DFT results

Compound; Space group; System; Method; Remark; Result; measured
BeSe; P4/nmm; -0.5% uniaxial strain along [100]; PET-OMAD-S+D3(BJ) (machine-learned potential); without LO-TO splitting; top zone-centre optical mode 623 cm⁻¹; BeSe (F-43m): highest zone-centre phonon 501 cm⁻¹ (film, Raman scattering)
HfZr2Se5S; Cm; -; HSE06+D3; -; average volume per atom 25 Å³/atom; -
RbSc2Cl7; Cmmm; +1.5% biaxial strain in the (001) plane; GW (G0W0@HSE06); -; calculated lowest direct bandgap 5.511 eV; -
MgY3O; Pm-3m; -; hybrid DFT (HSE06); -; average volume per atom 23 Å³/atom; -
MoTaTiW; F-43m, cubic; -; DFT (r2SCAN); -; ΔEf 0.0 eV/atom; -
KLiTlSb; R3m; -; PET-OMat-S (machine-learned potential); -; "c44 5.50 GPa; Hill-averaged Poisson ratio 0.264; longitudinal wave speed cL in a polycrystal 2.314 km s⁻¹; S-wave velocity of the polycrystalline material 1.311 km s⁻¹; elastic Debye temperature θD 134.5 K"; -
AsMg2PSr; P3m1, trigonal; -; GLLB-SC; -; calculated band-gap energy 2.8 eV; -
MgS2TeZn2; Imm2, orthorhombic; uniaxial strain ε = -1.6% along [100]; DFT (r2SCAN); -; "maximum first-shell bond length around sulfur 2.453 angstrom; average transverse strain 0.441 %"; -
Ge2Si3Sn; P3m1, trigonal; -; DFT-PBEsol; -; ΔEf 0.1 eV/atom; -
BaAl2; Fd-3m; -; OFR2; -; average volume per atom 25 Å³/atom; -
ZnIn3AsTe4; P1; -; r²SCAN+D3(BJ); -; average volume per atom 32 Å³/atom; -
GaGeK; P63/mmc, hexagonal; -; hybrid DFT (HSE06); -; calculated lowest direct bandgap 0.914 eV; -
O8SnZn6; Fm-3m, cubic; -; DFT-PBEsol; -; average volume per atom 11 Å³/atom; -
GeSi3; P-4m2; +1.5% biaxial strain in the (001) plane; WC; -; average volume per atom 21 Å³/atom; -
Heusler MnIr2Al; Fm-3m; -; DFT (r2SCAN); -; average volume per atom 14 Å³/atom; -
SSeTe2Zn4; I-42m, tetragonal; -; DFT-PBEsol; -; "c13 47.38 GPa; c33 81.05 GPa; c44 35.73 GPa; Hill-averaged Poisson ratio 0.302; longitudinal wave speed cL in a polycrystal 4.200 km s⁻¹; S-wave velocity of the polycrystalline material 2.237 km s⁻¹"; -